PBEsol run on tetragonal ZrOS (space group No. 129), neutral vacant S site (VS), relative to the pure elements, supercell of 24 atoms (remark: doubtful: it includes the strain energy of another functional's geometry) finished: defect formation energy = 3.50 eV
PBE run on Al2 Au2 Eu1 K1 (010) (space group No. 8), thickness t = 9.7 Å finished: surface energy γ = 0.57 J/m2
PBEsol run on In1 Sb1 finished: V/N = 34.5 Å3/atom; vs experiment: volume 33.98 Å³/atom (diffraction)
r2SCAN run on B20 NiSi (001), thickness t = 4.5 Å finished: calculated bandgap energy = 0.00 eV; vs experiment: bulk NiSi (Pnma): band gap 0 eV (metallic, no gap)
PBE run on Au2 Ti1 (001) (space group No. 139), thickness t = 16.9 Å finished: density of electronic states g(E) within roughly 0.2 eV on either side of the Fermi level = 0.892 states/eV per atom, degree of spin polarisation around EF = 23.87 %, largest on-site spin moment = 0.565 Bohr magnetons
LDA (VWN) run on TiPBr (space group Pmmn) finished: calculated bandgap energy = 0.00 eV
MACE-MPA-0 (machine-learned potential) run on N2 O1 Ti2 (010) (space group No. 36), thickness t = 6.1 Å finished: surface energy γ = 1.24 J/m2
HSE06 run on CdI2-type HfS2, Hf-site Sb (SbHf), doped at 1 in 9, biaxially strained by +3% in the (0001) plane finished: calculated maximum gap around the Fermi energy = 1.432 eV, calculated energy separation between the highest filled and lowest empty states = 0.346 eV, largest on-site spin moment = 0.046 Bohr magnetons; vs experiment: undoped HfS2 (P-3m1): band gap 1.96 eV
PBEsol run on C2 Si1 Zr1 (space group No. 160) (remark: without LO-TO splitting) finished: highest-frequency Γ mode without LO–TO splitting = 761 1/cm
HSE06@PBE run on AlGaBP3 (space group Pm) finished: calculated bandgap energy = 1.64 eV
PBE run on Co2 Cu1 Ni3 (space group No. 8) finished: net magnetization = 0.87 Bohr magnetons per atom
PBE run on costibite CoSbS (010), thickness t = 9.6 Å (remark: doubtful) finished: density of electronic states g(E) within roughly 0.2 eV on either side of the Fermi level = 0.358 states/eV per atom
PBE run on gamma-CuBr finished: calculated bandgap energy = 0.41 eV; vs experiment: band gap 2.94 eV (298 K)
PBEsol run on K3 S4 Sb1 (001) (space group No. 217), thickness t = 11.5 Å finished: electron affinity = 3.62 eV
HSE06@PBE run on Ge3Si (space group P63mc) finished: calculated Eg (direct) = 0.622 eV
PBEsol run on Ge1 Si1 W1 (space group No. 12) finished: density of electronic states g(E) within roughly 0.4 eV on either side of the Fermi level = 0.196 states/eV per atom